Calculations on CGeSnV (space group Pmm2, #25) with DFT-PBEsol yield an electronic density of states near the Fermi level (within about 0.2 eV) of 0.634 states/eV per atom and a mean magnitude of the group velocity on the Fermi surface of 3.692 10⁵ m/s.
In the lab, unstrained Nb6C5 (C2/m) shows a volume of 12.00 Å³/atom (diffraction). With PET-OMat-S (machine-learned potential), we obtain for monoclinic Nb6C5 (space group C2/m) (+3% biaxial strain in the (010) plane) a V/N of 12.9 Å^3/atom.
Calculations on GeMgN<sub>4</sub>Si<sub>2</sub> (space group I-4, #82) (at a pressure of 8 GPa) with DFT-r2SCAN yield a V/N of 10.9 Å^3/atom.
In the lab, K2NaAlF6 (Fm-3m) shows a highest zone-centre phonon of 590 cm⁻¹ (infrared band). With DFT-PBEsol, we obtain for elpasolite (dipotassium sodium hexafluoroaluminate) (remark: without LO-TO splitting) a maximum zone-center phonon frequency (no LO-TO splitting) of 574 cm-1.
With GFN1-xTB (tight binding), we obtain for ordered In<sub>0.5</sub>Ga<sub>1.5</sub>O<sub>3</sub> (space group Cm, #8) (uniaxial [100] strain of -2%) a strain energy of 1.830 meV atom⁻¹ and an applied uniaxial stress (σ > 0 for tension) of -2.473 GPa.
With DFT-PBE, we obtain for rutile zinc difluoride (ε<sub>biax</sub> = +2.4% in the (001) plane, all other strains zero) a strain energy of 6.381 meV atom⁻¹ and a mean in-plane stress σ<sub>∥</sub> (positive = tensile) of 3.878 GPa.
Calculations on MoN (space group P63/mmc) (-4.5% uniaxial strain along [0001]) with DFT (LDA) yield an electronic density of states near the Fermi level (within about 0.2 eV) of 0.396 states/eV per atom.
With DFT-r2SCAN, we obtain for copper cadmium germanium selenide (space group I-42m, #121) a frequency of the lowest Γ-point optical mode (negative values denote imaginary frequencies) of 46.84 cm-1.
With EAM (force field), we obtain for Co<sub>5</sub>Pd (space group R32, #155) a single-crystal elastic constant C44 of 56.55 GPa, an isotropic Poisson ratio (VRH) of 0.360, an aggregate compressional wave velocity V<sub>P</sub> of 5.267 km s⁻¹, a polycrystalline transverse sound velocity of 2.461 km s⁻¹ and a Debye temperature Θ<sub>D</sub> from the average sound velocity of 361.9 K.
Calculations on ordered Mg<sub>0.5</sub>Cd<sub>0.5</sub>S (space group R-3m, #166) ((0001) plane strained biaxially by -1.5%) with PBE0@PBE yield a computed bandgap energy of 2.97 eV.
With CHGNet 0.3.0 (machine-learned potential), we obtain for CoLaScO4 (space group I4mm) (remark: without LO-TO splitting) a maximum zone-center phonon frequency (no LO-TO splitting) of 825 cm-1.
Calculations on cubic PbZrO3 (space group Pm-3m) with DFT (LDA) (remark: doubtful) yield a hole effective mass m<sub>h</sub>* harmonically averaged over directions of 1.570 mₑ.
In the lab, TiC (Fm-3m) shows a C11 of 500 GPa, a C12 of 113 GPa and a C44 of 175 GPa (cubic, single crystal, 298 K). With DFT-PBEsol, we obtain for B1 titanium monocarbide an electronic density of states near the Fermi level (within about 0.2 eV) of 0.150 states/eV per atom, a single-crystal elastic constant C11 of 556.3 GPa, a single-crystal elastic constant C12 of 121.7 GPa and a single-crystal elastic constant C44 of 171.1 GPa.
With DFT-PBE, we obtain for MoO<sub>9</sub>W<sub>2</sub> (space group Cmmm, #65) (uniaxial [010] strain of -0.75%) a computed E<sub>g</sub> (direct) of 0.993 eV.
As measured, B2ClLaO4 (P-1) at ambient pressure has a volume of 13.53 Å³/atom (diffraction). Calculations on B<sub>2</sub>ClLaO<sub>4</sub> (space group P-1, #2) (at a pressure of 4 GPa) with MACE-MPA-0 (machine-learned potential) yield a V/N of 13.2 Å^3/atom.
With DFT-PBE, we obtain for CNTa<sub>4</sub> (space group P-3, #147) (remark: doubtful: it includes the strain energy of another functional's geometry) an E<sub>f</sub> of -0.85 eV per atom.
With revPBE, we obtain for ScTaVZr (space group Pmm2, #25) (ε<sub>biax</sub> = +2.25% in the (001) plane, all other strains zero) an electronic density of states near the Fermi level (within about 0.2 eV) of 1.121 states/eV per atom and a mean magnitude of the group velocity on the Fermi surface of 2.985 10⁵ m/s.
With DFT-PBE, we obtain for Ag<sub>2</sub>In (space group P6<sub>3</sub>/mmc, #194) an E<sub>f</sub> of -0.01 eV per atom.
Calculations on O<sub>6</sub>PbRu<sub>2</sub>Zr (space group P4/mmm, #123) with DFT-r2SCAN (remark: doubtful: it includes the strain energy of another functional's geometry) yield an E<sub>f</sub> of -1.37 eV per atom.
With DFT-PBE, we obtain for Hg3S2Se (space group P-3m1) (remark: without LO-TO splitting) a maximum zone-center phonon frequency (no LO-TO splitting) of 190 cm-1.
With DFT-r2SCAN, we obtain for B<sub>2</sub>NP (space group R3m, #160) a frequency of the lowest Γ-point optical mode (negative values denote imaginary frequencies) of 307.2 cm-1.
Calculations on ZrTiSn2 (space group Pmn21) with DFT-r2SCAN yield a longest center-to-vertex distance in the Zr coordination polyhedron of 3.272 angstrom.
With PBE+U, we obtain for C<sub>4</sub>Fe<sub>4</sub>Gd (space group P4<sub>2</sub>/n, #86) an E<sub>f</sub> of 0.05 eV per atom.
With PET-OMat-S (machine-learned potential), we obtain for FePdPt (space group P3m1, #156) (remark: not the ground state; without LO-TO splitting) a maximum zone-center phonon frequency (no LO-TO splitting) of 259 cm-1.
Calculations on ZrTi5N6 (space group C2/m) with DFT-PBE (remark: without LO-TO splitting) yield a maximum zone-center phonon frequency (no LO-TO splitting) of 590 cm-1.
In experiments on unstrained Bi2Se3 (R-3m), the electron mass is 0.16 m_e (density-of-states, from transport, extrapolated to band edge). Calculations on bismuth triselenide (space group Pnma, #62) ((010) plane strained biaxially by -3%) with DFT (LDA) yield an electron effective mass of 0.28 mₑ.
With EAM (force field), we obtain for FeNiPdPt (space group P2/m, #10) (uniaxial [100] strain of +4.5%) a V/N of 13.0 Å^3/atom.
Calculations on P<sub>4</sub>TeTi<sub>2</sub> (space group P-6m2, #187) (constrained to the Ti<sub>2</sub>P<sub>4</sub>Se lattice) with DFT-PBEsol yield an electronic density of states near the Fermi level (within about 0.2 eV) of 0.521 states/eV per atom.
With DFT (LDA), we obtain for gamma′-Fe<sub>3</sub>NNi (constrained to the Fe<sub>3</sub>PdN lattice) a computed bandgap energy of 0.00 eV.
Calculations on ordered InAs<sub>0.625</sub>Sb<sub>0.375</sub> (space group Pm, #6) with DFT-PBE yield an E<sub>f</sub> of -0.18 eV per atom.
Calculations on cuprous fluoride (space group Fm-3m, #225) with DFT-PBEsol yield a V/N of 11.2 Å^3/atom.
With DFT-PBEsol, we obtain for CoFe (space group R-3m, #166) an E<sub>f</sub> of 0.08 eV per atom.